When Pb5Si3 [Amm2, orthorhombic] is calculated with GGA-PBEsol, the heat of formation is 0.4 eV per atom. We ran HSE06 on SnS2 [Fd-3m] (-3.6% uniaxial strain along [001]) and found that its calculated smallest direct gap is 2.013 eV, its energy relative to the unstrained structure is 4.923 meV atom⁻¹ and its longitudinal stress in uniaxial tension (+) or compression (−) is -1.796 GPa. In experiments on unstrained SnS2 (P-3m1), the smallest direct gap is 2.88 eV (optical measurement). When C40 VSi2 [P6222, hexagonal] (+1.2% uniaxial strain along [11-20]) is calculated with r²SCAN (remark: without LO-TO splitting), the highest-frequency Γ mode without LO–TO splitting is 429 cm^-1. We ran LDA on AgAuCl4 [C2/c] (remark: doubtful: it includes the strain energy of another functional's geometry) and found that its heat of formation is -0.5 eV per atom. When RuCaO4 [I41/a, tetragonal] is calculated with MS-PBEl, the maximum spin magnetic moment on a single atom is 1.043 Bohr magnetons. When GaN (+2.4% uniaxial strain along [1-100]) is calculated with PET-OMat-S (machine-learned potential), the energy relative to the unstrained structure is 6.225 meV atom⁻¹ and the longitudinal stress in uniaxial tension (+) or compression (−) is 6.976 GPa. When Sc2Cl2I3Br [P1, triclinic] is calculated with r²SCAN+D3(BJ), the lattice parameter a is 6.702 Å, the cell parameter along the b axis is 6.855 Å, the length of lattice vector c is 7.083 Å, the density ρ is 3.757 g/cm^3 and the mean NN distance is 2.658 Å. When AgAl2AsTe2 [I-4m2] is calculated with PET-MAD-S 1.6 (machine-learned potential) (remark: without LO-TO splitting), the highest-frequency Γ mode without LO–TO splitting is 363 cm^-1. We ran HSE06 on CrB-type YGe [Cmcm, orthorhombic] (-0.8% biaxial strain in the (001) plane) and found that its minimum optical phonon frequency ω_min at the Γ point (imaginary modes negative) is 113.5 cm^-1. When AlBP2 [P3m1, trigonal] is calculated with HSE06, the calculated smallest direct gap is 1.697 eV. We ran BEEF-vdW on ScAlN2 [R3m] (+1% biaxial strain in the (0001) plane) and found that its minimum optical phonon frequency ω_min at the Γ point (imaginary modes negative) is 172.5 cm^-1. When Li2NaSeCl [I4mm, tetragonal] is calculated with LDA, the heat of formation is -1.4 eV per atom.